Crystal	Space group	Case	observed	Functional	Remark	Result
Fe2Co3Ni3	P4mm	-1.5% biaxial strain in the (001) plane	-	GGA-PBEsol	-	average volume per atom 10 A^3/atom
niobium carbide (NbC)	P6̄m2	-	NbC (phase not stated): band gap 0 eV (a metal, no gap)	GGA-PBEsol	-	computed electronic band gap 0.0 eV
Cu2Sb	P4/nmm	+1.5% biaxial strain in the (001) plane	unstrained Cu2Sb (P4/nmm): volume 16.28 Å³/atom (diffraction)	PET-OMAD-S (machine-learned potential)	-	average volume per atom 16 A^3/atom
ZnCdS₂	P3m1	(112̄0) in-plane biaxial strain of +4.5%	-	GGA-PBEsol	-	average electron effective mass 0.12 m_0
TiSeTe	-	2D sheet	-	GGA-PBEsol	-	enthalpy of formation -0.9 eV atom⁻¹
Cd₃PSb	Cmme	at the lattice parameters of Cd₃PAs	-	RPBE	doubtful	density of states N(E) averaged over approximately EF ± 0.2 eV 0.243 states/eV per atom
CdKSb	P4/nmm	under uniaxial strain of +1.5% in the [110] direction	-	SevenNet-0+D3(BJ) (machine-learned potential)	-	lowest zone-center optical phonon frequency (negative if imaginary) 33.70 cm^-1
ZrMo5N6	C2/m	-	-	rev-vdW-DF2	-	density of states N(E) averaged over approximately EF ± 0.4 eV 0.391 states/eV per atom
zinc-blende hafnium carbide	-	-	HfC (Fm-3m): formation enthalpy -226 kJ/mol (298 K)	GGA-PBEsol	-	enthalpy of formation -0.3 eV atom⁻¹
Si₂GeSn	P4̄m2	-	-	GGA-PBEsol	without LO-TO splitting	ω_max(Γ) 373 cm^-1
SnNiCuCo	F4̄3m	-	-	GGA-PBEsol	-	enthalpy of formation 0.0 eV atom⁻¹
ReMo₂NbS₈	P3m1	ε_biax = +3% in the (0001) plane, all other strains zero	-	DFT-LDA	-	density of states N(E) averaged over approximately EF ± 0.4 eV 0.388 states/eV per atom